First-principles data

Calculations on V2CrTe6 (C2/m) with r2SCAN+rVV10 yield a net magnetic moment of 0.6 μB per atom.
Calculations on IrCo4Ag3 (P3m1) with TASK yield a net magnetic moment of 1.0 μB per atom.
With HSE03, we obtain for ScFeC2 (Amm2) a net magnetic moment of 0.5 μB per atom.
With WC, we obtain for MgMn3SSe3 (P3m1) a net magnetic moment of 1.9 μB per atom.
Calculations on NiFe (P42/mmc) (started as P42/mmc) with HISS yield a net magnetic moment of 1.9 μB per atom. Measurements on NiFe (alloy, Fm-3m) find a saturation moment per atom of 1.64 μB (magnetic induction).
Calculations on MnNiTe2O8 (P-3m1) with HSE12s (remark: doubtful: the run may have ended in a false, metastable or unconverged electronic or spin state) yield a net magnetic moment of 0.2 μB per atom.
With HSE03, we obtain for Gadox (Gd2O2S) ((11-20) biaxial strain, ε = +0.75%) a net magnetic moment of 2.8 μB per atom.
Calculations on TaCo2 (Fd-3m) ((001) biaxial strain, ε = +0.75%) with HISS yield a net magnetic moment of 0.8 μB per atom.
With PBEsol, we obtain for Sc4CoAg3 (P4/mmm) a net magnetic moment of 0.0 μB per atom.
With LDA, we obtain for Fe3Sn2Ge (P6/mmm) (spins parallel) a net magnetic moment of 0.7 μB per atom.
Calculations on TiNb3S4Se4 (P3m1) with r2SCAN yield a net magnetic moment of 0.2 μB per atom.
With OFR2, we obtain for TiCo4Pt (F-43m) ((111) biaxial strain, ε = -1.5%) (remark: doubtful) a net magnetic moment of 0.9 μB per atom.
With HSE06, we obtain for CoPtBr6 (C2/m) (ferromagnetically ordered) a net magnetic moment of 0.4 μB per atom.
With r2SCAN, we obtain for Mn2Cu2N (P4/mmm) a net magnetic moment of 1.5 μB per atom.
With HSE12, we obtain for Li2USe3 (C2/m) a net magnetic moment of 0.3 μB per atom.
With r2SCAN+rVV10, we obtain for Zr2PdMn3Al2 (P3m1) a net magnetic moment of 1.3 μB per atom.
Calculations on Sc4Mn2Fe2Si3Ge (Pm) with vdW-DF2 yield a net magnetic moment of 0.5 μB per atom.
Calculations on CoPt7 (Fm-3m) with r2SCAN yield a net magnetic moment of 0.6 μB per atom.
With LDA, we obtain for Co3Pt2PdNi2 (Pmmm) a net magnetic moment of 1.0 μB per atom.
Calculations on BeMnTe2 (I-42d) with TASK yield a net magnetic moment of 0.0 μB per atom.
With HSE06, we obtain for TiCo6Si5 (Cmmm) a net magnetic moment of 0.5 μB per atom.
With LAK, we obtain for TaFe6Ga (P4/mmm) a net magnetic moment of 1.6 μB per atom.
Calculations on Pb2RuTaO6 (P4/mmm) ((110) biaxial strain, ε = +1%) with AM05 yield a net magnetic moment of 0.1 μB per atom.
Calculations on Mn3Cu2Mg3 (Immm) with r2SCAN yield a net magnetic moment of 1.5 μB per atom.